Computed values

1. Al2CaSiS6 [#130]: r²SCAN, harmonic softest optical mode frequency at the Γ point (r2SCAN, negative for an unstable mode) 54 1/cm, r2SCAN wavenumber of the highest optical mode at Γ excluding the non-analytical term 585 1/cm, r2SCAN minimum phonon frequency ω_min over cell-doubling modes (< 0 if imaginary) 29 1/cm, frequency of the leading phonon instability in r²SCAN (negative, 0 if no mode is unstable) 0 1/cm, upper limit of the r2SCAN phonon spectrum 585 1/cm, average phonon frequency ⟨ω⟩ calculated with r2SCAN 269 1/cm
2. Gd2Ba6Te3O18 [#71]: harmonic phonons (r²SCAN, with PBEsol's Born charges) softest optical mode frequency at the Γ point (r2SCAN, negative for an unstable mode) 26 1/cm, r2SCAN wavenumber of the highest optical mode at Γ excluding the non-analytical term 763 1/cm, r2SCAN minimum phonon frequency ω_min over cell-doubling modes (< 0 if imaginary) 43 1/cm, frequency of the leading phonon instability in r²SCAN (negative, 0 if no mode is unstable) 0 1/cm, upper limit of the r2SCAN phonon spectrum 766 1/cm, average phonon frequency ⟨ω⟩ calculated with r2SCAN 302 1/cm
3. Li2NiSi [F-43m]: r²SCAN, harmonic softest optical mode frequency at the Γ point (r2SCAN, negative for an unstable mode) 227 1/cm, r2SCAN wavenumber of the highest optical mode at Γ excluding the non-analytical term 507 1/cm, r2SCAN minimum phonon frequency ω_min over cell-doubling modes (< 0 if imaginary) 131 1/cm, frequency of the leading phonon instability in r²SCAN (negative, 0 if no mode is unstable) 0 1/cm, upper limit of the r2SCAN phonon spectrum 524 1/cm, average phonon frequency ⟨ω⟩ calculated with r2SCAN 310 1/cm
4. Bi2SnZnCs4Te2 [#49]: r²SCAN, harmonic softest optical mode frequency at the Γ point (r2SCAN, negative for an unstable mode) 8 1/cm, r2SCAN wavenumber of the highest optical mode at Γ excluding the non-analytical term 170 1/cm, r2SCAN minimum phonon frequency ω_min over cell-doubling modes (< 0 if imaginary) 5 1/cm, frequency of the leading phonon instability in r²SCAN (negative, 0 if no mode is unstable) 0 1/cm, upper limit of the r2SCAN phonon spectrum 171 1/cm, average phonon frequency ⟨ω⟩ calculated with r2SCAN 72 1/cm
5. SiSF8 [Cmm2]: r²SCAN+rVV10, harmonic (remark: relaxed again to a volume 12% smaller than its try's) softest optical mode frequency at the Γ point (r2SCAN, negative for an unstable mode) 12 1/cm, r2SCAN wavenumber of the highest optical mode at Γ excluding the non-analytical term 1012 1/cm, r2SCAN minimum phonon frequency ω_min over cell-doubling modes (< 0 if imaginary) -45 1/cm, frequency of the leading phonon instability in r²SCAN (negative, 0 if no mode is unstable) -46 1/cm, upper limit of the r2SCAN phonon spectrum 1046 1/cm
6. ScBe2C2 [P-3m1], at: M: r²SCAN, harmonic softest optical mode frequency at the Γ point (r2SCAN, negative for an unstable mode) 304 1/cm, r2SCAN wavenumber of the highest optical mode at Γ excluding the non-analytical term 699 1/cm, r2SCAN minimum phonon frequency ω_min over cell-doubling modes (< 0 if imaginary) 181 1/cm, frequency of the leading phonon instability in r²SCAN (negative, 0 if no mode is unstable) 0 1/cm, upper limit of the r2SCAN phonon spectrum 707 1/cm, average phonon frequency ⟨ω⟩ calculated with r2SCAN 482 1/cm
7. Zn2Ni [#63]: r²SCAN, harmonic softest optical mode frequency at the Γ point (r2SCAN, negative for an unstable mode) 98 1/cm, r2SCAN wavenumber of the highest optical mode at Γ excluding the non-analytical term 243 1/cm, r2SCAN minimum phonon frequency ω_min over cell-doubling modes (< 0 if imaginary) 63 1/cm, frequency of the leading phonon instability in r²SCAN (negative, 0 if no mode is unstable) 0 1/cm, upper limit of the r2SCAN phonon spectrum 255 1/cm, average phonon frequency ⟨ω⟩ calculated with r2SCAN 162 1/cm
8. MgSi2O5 [#13]: r²SCAN, harmonic softest optical mode frequency at the Γ point (r2SCAN, negative for an unstable mode) 33 1/cm, r2SCAN wavenumber of the highest optical mode at Γ excluding the non-analytical term 1209 1/cm, r2SCAN minimum phonon frequency ω_min over cell-doubling modes (< 0 if imaginary) -16 1/cm, upper limit of the r2SCAN phonon spectrum 1280 1/cm
9. Cd2B9N9 [#10]: r²SCAN+rVV10, harmonic softest optical mode frequency at the Γ point (r2SCAN, negative for an unstable mode) -1 1/cm, r2SCAN wavenumber of the highest optical mode at Γ excluding the non-analytical term 1504 1/cm, r2SCAN minimum phonon frequency ω_min over cell-doubling modes (< 0 if imaginary) -40 1/cm, frequency of the leading phonon instability in r²SCAN (negative, 0 if no mode is unstable) -40 1/cm, upper limit of the r2SCAN phonon spectrum 1606 1/cm
10. WZr2N2 [#129]: r²SCAN, harmonic softest optical mode frequency at the Γ point (r2SCAN, negative for an unstable mode) 88 1/cm, r2SCAN wavenumber of the highest optical mode at Γ excluding the non-analytical term 606 1/cm, r2SCAN minimum phonon frequency ω_min over cell-doubling modes (< 0 if imaginary) 44 1/cm, frequency of the leading phonon instability in r²SCAN (negative, 0 if no mode is unstable) 0 1/cm, upper limit of the r2SCAN phonon spectrum 608 1/cm, average phonon frequency ⟨ω⟩ calculated with r2SCAN 314 1/cm
11. delafossite GaCuO2, element: Cu: r²SCAN, harmonic softest optical mode frequency at the Γ point (r2SCAN, negative for an unstable mode) 133 1/cm, r2SCAN wavenumber of the highest optical mode at Γ excluding the non-analytical term 726 1/cm, r2SCAN minimum phonon frequency ω_min over cell-doubling modes (< 0 if imaginary) 53 1/cm, frequency of the leading phonon instability in r²SCAN (negative, 0 if no mode is unstable) 0 1/cm, upper limit of the r2SCAN phonon spectrum 767 1/cm, average phonon frequency ⟨ω⟩ calculated with r2SCAN 350 1/cm; vs measured: highest zone-centre phonon 729 cm⁻¹ (rhombohedral delafossite, Raman spectroscopy)
12. Ta2Nb4PtAl [Pmmm]: r²SCAN, harmonic softest optical mode frequency at the Γ point (r2SCAN, negative for an unstable mode) 50 1/cm, r2SCAN wavenumber of the highest optical mode at Γ excluding the non-analytical term 307 1/cm, r2SCAN minimum phonon frequency ω_min over cell-doubling modes (< 0 if imaginary) -63 1/cm, frequency of the leading phonon instability in r²SCAN (negative, 0 if no mode is unstable) -63 1/cm, upper limit of the r2SCAN phonon spectrum 310 1/cm